DFT results

- cubic Eu (Im$\bar{3}$m, no. 229): vdW-DF3-opt2 a-axis lattice constant 4.260 Å
- rhombohedral Ni$_3$S$_2$: PBE0 a-axis lattice constant 5.671 Å, c-axis lattice parameter 7.040 Å [experiment: a = 5.73, c = 7.125 Å (heazlewoodite)]
- tetragonal ThOSe (P4/nmm, no. 129): PBE0 a-axis lattice constant 4.018 Å, c-axis lattice parameter 7.055 Å [experiment: a = 4.018, c = 7.02 Å (100 K, diffraction)]
- NdB4 (P4/mbm): LDA a-axis lattice constant 7.139 Å, c-axis lattice parameter 4.058 Å [experiment: a = 7.219, c = 4.102 Å (tetragonal)]
- B2 YRh (Pm-3m): rVV10 a-axis lattice constant 3.455 Å [experiment: a = 3.41 Å (CsCl type, 298 K)]
- orthorhombic HgCl$_2$ (Pnma, no. 62): SCAN a-axis lattice constant 12.772 Å, unit-cell parameter b 6.032 Å, c-axis lattice parameter 4.341 Å [experiment: a = 12.735, b = 5.963, c = 4.325 Å (diffraction, on the paper's own axes)]
- monoclinic Nb$_3$Se$_5$Cl$_7$ (P2$_1$/m, no. 11): BEEF-vdW a-axis lattice constant 8.316 Å, unit-cell parameter b 12.807 Å, c-axis lattice parameter 8.393 Å, β angle 106.43 °
- monoclinic CdSiO$_3$ (P2$_1$/c, no. 14): HSE06 a-axis lattice constant 6.989 Å, unit-cell parameter b 7.288 Å, c-axis lattice parameter 15.159 Å, β angle 95.10 ° [experiment: a = 6.946, b = 7.256, c = 15.07 Å (on the paper's own axes)]
- rhombohedral Sc$_3$CrO$_6$ (R$\bar{3}$, no. 148): HSEsol a-axis lattice constant 8.690 Å, c-axis lattice parameter 10.131 Å [experiment: a = 8.82, c = 10.22 Å]
- Cs3As (P63cm): HSEsol a-axis lattice constant 10.671 Å, c-axis lattice parameter 11.066 Å [experiment: a = 10.783, c = 11.147 Å (293 K, diffraction)]
- cubic Pt (Fm$\bar{3}$m, no. 225): B3LYP a-axis lattice constant 4.009 Å [experiment: a = 3.924 Å (fcc)]
- h-YInO$_3$: PBE0 a-axis lattice constant 6.276 Å, c-axis lattice parameter 12.247 Å [experiment: a = 6.273, c = 12.256 Å (powder X-ray diffraction)]
- Ba$_4$Cu$_3$Ge$_{20}$ clathrate: rVV10 a-axis lattice constant 10.901 Å [experiment: a = 10.676 Å (diffraction)]
- vacancy-ordered double perovskite Rb$_2$SnBr$_6$: RPBE a-axis lattice constant 11.518 Å [experiment: a = 10.6 Å (J1_1 (K2PtCl6 type), diffraction)]
- orthorhombic NaIn(TeO$_3$)$_2$ (Pbca, no. 61): r²SCAN+rVV10 a-axis lattice constant 8.202 Å, unit-cell parameter b 13.553 Å, c-axis lattice parameter 10.645 Å [experiment: a = 8.265, b = 13.568, c = 10.673 Å (298 K, diffraction, on the paper's own axes)]
- Sn4As3 (R-3m): HSE06 a-axis lattice constant 4.092 Å, c-axis lattice parameter 37.061 Å [experiment: a = 4.09, c = 36.06 Å (laitakarite type)]
- monticellite (CaMgSiO$_4$): LDA a-axis lattice constant 10.921 Å, unit-cell parameter b 6.271 Å, c-axis lattice parameter 4.768 Å [experiment: a = 11.11, b = 6.389, c = 4.828 Å (diffraction, on the paper's own axes)]
- MoSi2-type Hf$_2$Cu (I4/mmm, no. 139): r2SCAN a-axis lattice constant 3.158 Å, c-axis lattice parameter 11.129 Å [experiment: a = 3.17, c = 11.133 Å (MoSi2 type)]
- orthorhombic FeTe$_2$: PBEsol a-axis lattice constant 5.172 Å, c-axis lattice parameter 3.836 Å [experiment: a = 5.29, b = 6.27, c = 3.86 Å (on the paper's own axes)]
- spinel HgCr$_2$Se$_4$: MS2 a-axis lattice constant 10.781 Å [experiment: a = 10.753 Å (spinel, 298 K)]
- monoclinic MoOCl$_2$ (C2/m, no. 12): r²SCAN+rVV10 a-axis lattice constant 12.844 Å, unit-cell parameter b 3.756 Å, c-axis lattice parameter 6.517 Å, β angle 105.48 ° [experiment: a = 12.721, b = 3.755, c = 6.524 Å (monoclinic NbOCl2-type layered, on the paper's own axes)]
- monoclinic Ba$_2$B$_6$O$_9$(OH)$_4$ (P2$_1$, no. 4): SCAN a-axis lattice constant 6.823 Å, unit-cell parameter b 8.700 Å, c-axis lattice parameter 8.454 Å, β angle 100.62 °
- B$_2$S$_3$-I: B3LYP (remark: it relaxed far from the starting structure) a-axis lattice constant 8.516 Å, unit-cell parameter b 10.948 Å, c-axis lattice parameter 22.688 Å, β angle 66.44 °
- monoclinic NiP$_2$: r2SCAN a-axis lattice constant 6.480 Å, unit-cell parameter b 5.579 Å, c-axis lattice parameter 5.599 Å, β angle 119.12 ° [experiment: a = 6.374, b = 5.616, c = 5.629 Å (single crystal, 100 K, single-crystal X-ray diffraction, on the paper's own axes)]